DFT results

DFT-r2SCAN gives Pd3PtZr2Si4 in P-4m2 a volume of 16.0 Å³/atom.

DFT-PBEsol predicts that GaSc4YN6 in P2/m (under uniaxial strain of +4.5% in the [100] direction) has a volume of 11.8 Å³/atom.

DFT-PBEsol gives chalcopyrite CdSiP2 a volume of 20.9 Å³/atom.

DFT-r2SCAN predicts that Y4In2O in P21/m (+2% biaxial strain in the (001) plane) has a volume of 27.0 Å³/atom.

HSE06+D3 gives BiSnSe3 in R-3 ((0001) in-plane biaxial strain of -0.8%) a volume of 29.6 Å³/atom.

DFT-r2SCAN gives AlInIr2Ti2Mg2 in P-4m2 a volume of 15.8 Å³/atom.

DFT-PBEsol predicts that MoTa2TiO6 in R3 has a volume of 11.0 Å³/atom.

vdW-DF-cx gives MgK2Cl2Br2 in I4/mmm a volume of 29.2 Å³/atom.

DFT-r2SCAN gives AlCuNi2 in P4/mmm a volume of 11.2 Å³/atom.

PET-MAD-S 1.6 (machine-learned potential) gives Cd2CaP2 in P-3m1 ((0001) in-plane biaxial strain of -2%) a volume of 21.8 Å³/atom. In experiments on unstrained Cd2CaP2 (P-3m1), the volume is 22.28 Å³/atom (diffraction).

DFT-PBEsol predicts that Pb2SiO4 in Pnma has a volume of 15.0 Å³/atom. Measurements on Pb2SiO4 (C2) find a volume of 16.01 Å³/atom (diffraction).

DFT-r2SCAN gives Nb2La2BaO9 in I4/mmm a volume of 14.2 Å³/atom.